DFT results

HSE06 hybrid DFT run on ScNbO4 (space group Pnc2) finished: theoretical minimum vertical gap between the valence and conduction bands = 5.02 eV, calculated density = 4.81 g cm⁻³, E_compound − E_competing phases = 15 meV atom⁻¹; vs experiment: ScNbO4 (monoclinic wolframite-type, P2/c): band gap = 4.8 eV (powder, UV-vis diffuse reflectance)
HSE06 hybrid DFT run on Sr3Mg3Mn2Pt4O18 (space group C2/m) finished: theoretical minimum vertical gap between the valence and conduction bands = 2.95 eV
HSE06 hybrid DFT run on CaGaO(BO3) (space group Ccc2) finished: theoretical minimum vertical gap between the valence and conduction bands = 5.93 eV, theoretical band gap with SOC = 5.86 eV
HSE06 hybrid DFT run on CsCl2F (space group Pnma) finished: theoretical minimum vertical gap between the valence and conduction bands = 4.54 eV
PBE0 run on LuBO3 (space group R-3c) finished: theoretical minimum vertical gap between the valence and conduction bands = 6.22 eV, calculated density = 6.04 g cm⁻³, E_compound − E_competing phases = 96 meV atom⁻¹; vs experiment: LuBO3 (phase not stated): density = 6.9 g/cm³
HSE06 hybrid DFT run on MnSe (space group P63/mmc) finished: theoretical minimum vertical gap between the valence and conduction bands = 3.05 eV, calculated density = 4.58 g cm⁻³; vs experiment: MnSe (F-43m): band gap = 3.4 eV (film); MnSe (cubic, Fm-3m): density = 5.35 g/cm³
PBE0 run on Ca2ScNbSi2O10 (space group P-1) finished: theoretical minimum vertical gap between the valence and conduction bands = 5.83 eV, theoretical band gap with SOC = 5.80 eV, calculated density = 3.68 g cm⁻³, E_compound − E_competing phases = 15 meV atom⁻¹
HSE06 hybrid DFT run on La2Po5O13 (space group I-4m2) finished: theoretical minimum vertical gap between the valence and conduction bands = 3.81 eV, theoretical band gap with SOC = 2.02 eV, calculated density = 8.71 g cm⁻³, E_compound − E_competing phases = 150 meV atom⁻¹
HSE06 hybrid DFT run on LiTiWCo2As3 (space group P3m1) finished: theoretical minimum vertical gap between the valence and conduction bands = 1.40 eV
HSE06 hybrid DFT run on cubic In2O3 finished: theoretical minimum vertical gap between the valence and conduction bands = 2.60 eV; vs experiment: band gap = 2.8 eV (cubic)
HSE06 hybrid DFT run on WMo2O6 (space group P-31m) finished: theoretical minimum vertical gap between the valence and conduction bands = 1.39 eV, calculated density = 8.04 g cm⁻³
r2SCAN meta-GGA run on Ca3ZnAl6O13 (space group R3m) finished: theoretical minimum vertical gap between the valence and conduction bands = 4.37 eV
HSE06 hybrid DFT run on BiSnTe3 (space group R-3) finished: theoretical minimum vertical gap between the valence and conduction bands = 0.60 eV
HSE06 hybrid DFT run on Nb2SiTe4 (space group P21/c) finished: theoretical minimum vertical gap between the valence and conduction bands = 0.59 eV
r2SCAN meta-GGA run on AlSi4C4N (space group R3m) finished: theoretical minimum vertical gap between the valence and conduction bands = 4.16 eV
r2SCAN+rVV10 run on CsPrCdS3 (space group Cmcm) (remark: 4f levels left out) finished: theoretical minimum vertical gap between the valence and conduction bands = 2.97 eV